Computed values

Calculations on MnFe6Si in Cmmm with r²SCAN yield a magnetic moment of 1.24 μB/atom.
Calculations on GdY2Sc3O6(O2)3 in Cm with HSE yield a calculated Eg of 5.40 eV.
With r²SCAN, we obtain for CaTiGe in P4/nmm an elastic shear modulus of 38 GPa and a Young's modulus E of 94 GPa.
Calculations on GaNbSi22O48 in C2 with derived from HSE06, and from the study of self-trapping (r2SCAN+rVV10, with the carrier's self-interaction removed), with any spin-orbit correction yield a calculated conduction band minimum relative to the small hole polaron level, with any spin-orbit correction to Eg of 2.32 eV.
With r²SCAN, we obtain for Al in P-3m1 an E_f of 0.06 eV per atom.
Calculations on the Fe3B2(201) surface in P4/mbm with r²SCAN yield a WF of 5.01 eV.
Calculations on rutile HfO2 with HSE yield a calculated minimum direct energy gap of 5.65 eV, a volumetric mass density of 9.26 g/cm^3 and a formation energy with respect to competing phases of 33 meV/atom. In the lab, HfO2 (phase not stated) shows a smallest direct gap of 5.9 eV and a density of 10.2 g/cm³.
With r²SCAN, we obtain for Ba2IrO5 in Pnma a crystal elongation from the Wulff construction of 1.64, a particle flatness (Wulff model) of 1.25, a surface area fraction of the dominant form on the equilibrium crystal shape of 38 %, a weighted surface energy of the Wulff shape of 0.65 J/m2, an energy of formation for a particle 5 nanometres in size of -1.983 eV per atom and a degree of sphericity of the equilibrium crystal habit of 0.88.
Calculations on o-SiP2 in Pnma with HSE yield a magnetic moment of 0.00 μB/atom.
Calculations on Sc2S3 in Fddd with r²SCAN yield a volumetric mass density of 2.89 g/cm^3 and a cohesive energy Ec of 5.58 eV per atom. When it is measured, the density is 2.91 g/cm³ (orthorhombic, 298 K) and the cohesive energy is 5.71 eV per atom (heats of formation).
Calculations on HfNF in P4/mmm with r2SCAN+rVV10 yield a volumetric mass density of 8.97 g/cm^3, a formation energy with respect to competing phases of 142 meV/atom, a cohesive energy Ec of 6.88 eV per atom and a density of states at the Fermi level of 0.01 per eV per atom.
Calculations on Ra(NO3)2 in P-1 with HSE yield a calculated Eg of 5.11 eV.
With r²SCAN, we obtain for antiperovskite Ni3ZnN an incompressibility of 216 GPa.
With r²SCAN, we obtain for Ni12Cu4Zn6PbBi2 in P4/mmm an elastic shear modulus of 29 GPa and a Young's modulus E of 79 GPa.
Calculations on Ni2Zn3 in I4/mmm with r²SCAN yield a V/N of 12.1 Å³/atom.
Calculations on X2-Lu2SiO5 in C2/c with r²SCAN yield a calculated minimum direct energy gap of 5.02 eV. Experiment gives it an optical gap of 6.6 eV (8 K).